Computed values

Q: What does PBE give for gamma-CuBr (F-43m)?
A: The atomic volume is 23.5 Å³/atom.
Experiment gives it a volume of 23.09 Å³/atom (diffraction).

Task: estimate the PET-OMat-S (machine-learned potential) result for Au3Ag (C2/m).
Answer: atomic volume 17.9 Å³/atom

Q: What does MACE-MPA-0+D3(BJ) (machine-learned potential) give for ordered ScAl0.5Ga0.5O3 (R3, rhombohedral)?
A: The atomic volume is 10.3 Å³/atom.

Q: What does PBE+D3(BJ) give for B4SbP3 (P-43m, cubic)?
A: The atomic volume is 12.8 Å³/atom.

Task: estimate the SevenNet-l3i5 (machine-learned potential) result for KTiPBr2 (P-6m2, hexagonal).
Answer: atomic volume 29.3 Å³/atom

Task: estimate the r²SCAN result for vacancy-ordered double perovskite Cs2PtCl6 (Fm-3m).
Answer: atomic volume 30.5 Å³/atom
When it is measured, the volume is 29.41 Å³/atom (diffraction).

Q: What does PBEsol give for ordered In0.25Ga0.5Al0.25P (C2, monoclinic)?
A: The atomic volume is 21.4 Å³/atom.

Task: estimate the PET-OMat-S (machine-learned potential) result for MgMn6Sn3Ge3 (P-6m2).
Answer: atomic volume 16.1 Å³/atom

Q: What does non-SCC DFTB (tight binding) give for alpha-cristobalite silicon dioxide?
A: The atomic volume is 13.5 Å³/atom.
As measured, it has a volume of 14.27 Å³/atom (diffraction).

Q: What does PET-MAD-S 1.6 (machine-learned potential) give for ordered Sc0.6In0.4N (C2/m, monoclinic)?
A: The atomic volume is 11.8 Å³/atom.

Q: What does LDA give for zinc-blende ZnO?
A: The atomic volume is 11.4 Å³/atom.
As measured, ZnO (P63mc) has a volume of 11.90 Å³/atom (293 K, diffraction).

Task: estimate the PET-OMAD-S (machine-learned potential) result for CSi3 (Cm).
Answer: atomic volume 14.5 Å³/atom